Simulation summary

LDA gives a two-dimensional (2D) nanosheet of ReAg2Cl6 [R-3] (2L) a VBM depth below vacuum of 6.24 eV. GGA-PBEsol gives Ti2HfCN2 [Imm2] a mean atomic volume of 10.3 Å^3/atom. LDA (VWN) predicts that a (100) film of TaMo (about 10 Å thick, with W for the outermost Ta) (remark: doubtful) has a total magnetic moment per atom of 0.00 Bohr magnetons per atom. HSE gives V substituting for Zr in cubic BaZrO3 [Pm-3m] (1 in 8) (remark: doubtful) a computed largest gap near EF of 2.910 eV. When undoped BaZrO3 (perovskite, Pm-3m) is measured, the band gap is 5.0 eV (powder, optical spectroscopy). HSEsol gives ordered PbS0.5Se0.5 (100) [Pmn21] (d_slab = 8.6 Å) a computed bandgap energy of 1.54 eV. In experiments on bulk PbS0.5Se0.5 (alloy, Fm-3m), the band gap is 0.33 eV (300 K). GGA-PBEsol predicts that NiCu [P4/nmm] has a lattice constant a of 2.478 Å and a c-axis lattice parameter of 7.044 Å. r²SCAN predicts that CoNiGeSi [Pmm2] (remark: doubtful: it includes the strain energy of another functional's geometry) has a formation enthalpy of -0.17 eV atom⁻¹. PW91 gives hexagonal LiO [P63/mmc] (remark: doubtful: it includes the strain energy of another functional's geometry) a formation enthalpy of -1.52 eV atom⁻¹. In experiments on it, the formation enthalpy is -634.3 kJ/mol for Li2O2 (298.15 K). GGA-PBE predicts that Ti2GaAs3 [P-6m2] has a mean atomic volume of 19.6 Å^3/atom. PW91 predicts that the (100) surface of PdSe2 [Pa-3] (9.5 Å film) has an E_vac − EF of 4.80 eV. Experiment gives PdSe2 (puckered pentagonal layered, Pbca) a work function of 4.88 eV (film, 20 layers, Kelvin probe force microscopy). PBE+D3(BJ) predicts that a two-dimensional (2D) nanosheet of Hf2ZrS2Se4 [Cm] (1 ML) has a VBM depth below vacuum of 5.62 eV. EAM (force field) predicts that WCo [P-6m2] has a mean atomic volume of 14.4 Å^3/atom. GGA-PBE predicts that HfSnSi2O8 [Cmm2] has a lattice constant a of 6.383 Å, a length of lattice vector b of 6.434 Å, a c-axis lattice parameter of 5.989 Å, a calculated density of 6.499 g/cc, a mean nearest-neighbour (NN) spacing of 1.847 Å and a mean interatomic distance between tin and its 6 nearest neighbouring atoms of 2.072 Å. RPBE predicts that neutral lithium at an interstitial site in coesite (SiO2) (24-atom host supercell, O-rich regime) (remark: doubtful: it includes the strain energy of another functional's geometry) has a ΔEf of 2.72 eV. PBE+D3(BJ) predicts that a two-dimensional (2D) nanosheet of InS [R3m] (2L) has a mean nearest-neighbour (NN) spacing of 2.537 Å, a vertical distance between the top and bottom atoms of 13.24 Å and an average layer-to-layer distance of 8.051 Å. GGA-PBE gives a neutral As-on-P antisite in Ga4As3P [P-43m] (32-atom cell) an average outward relaxation of the first-neighbor shell around the defect of 0.071 Å and a largest displacement magnitude among host-lattice atoms of 0.071 Å. GGA-PBEsol predicts that a (100) film of HfTiSi2 (about 7 Å thick (on the ordered crystal's own axes)) has a D(E) averaged from about 0.2 eV below to about 0.2 eV above EF of 0.607 states/eV per atom. rev-vdW-DF2 predicts that a sheet of alpha-SnO [P4/nmm] (3 layers) has an energy of cleavage of 0.42 J m-2. GGA-PBE gives a neutral O interstitial in Sc4InN5 [C2/m] (30-atom cell, from the pure elements) a ΔEf of 0.84 eV. MACE-MPA-0 (machine-learned potential) predicts that PdNiSi2 (100) [Pmn21] (d_slab = 10.2 Å) has a specific surface energy of 1.54 J m-2. GGA-PBEsol predicts that Ti2NbVO8 [Cmm2] has a D(E) averaged from about 0.4 eV below to about 0.4 eV above EF of 0.392 states/eV per atom, an electron spin polarization in an energy window around EF of 73.56 %, a largest local magnetic moment (spin contribution) of 1.422 Bohr magnetons and a ΔH_mix relative to TiVO4 (P-421m) and TiNbO4 (P-421m) of -22.16 meV/atom. GGA-PBEsol gives the (010) surface of Ti3SeS2 [Cm] (6.5 Å film) a mean nearest-neighbour (NN) spacing of 2.408 Å, a height difference between the highest and lowest nuclei in the film of 5.690 Å and a shortest interatomic distance d_min of 2.350 Å. revPBE+D3 predicts that a two-dimensional (2D) nanosheet of ordered GaSe0.5S0.5 [P3m1] (3L) has a computed minimum direct band gap of 1.584 eV. GGA-PBEsol gives the (11-20) surface of PtTe2 [P-3m1] (10.1 Å film) a D(E) averaged from about 0.2 eV below to about 0.2 eV above EF of 0.424 states/eV per atom.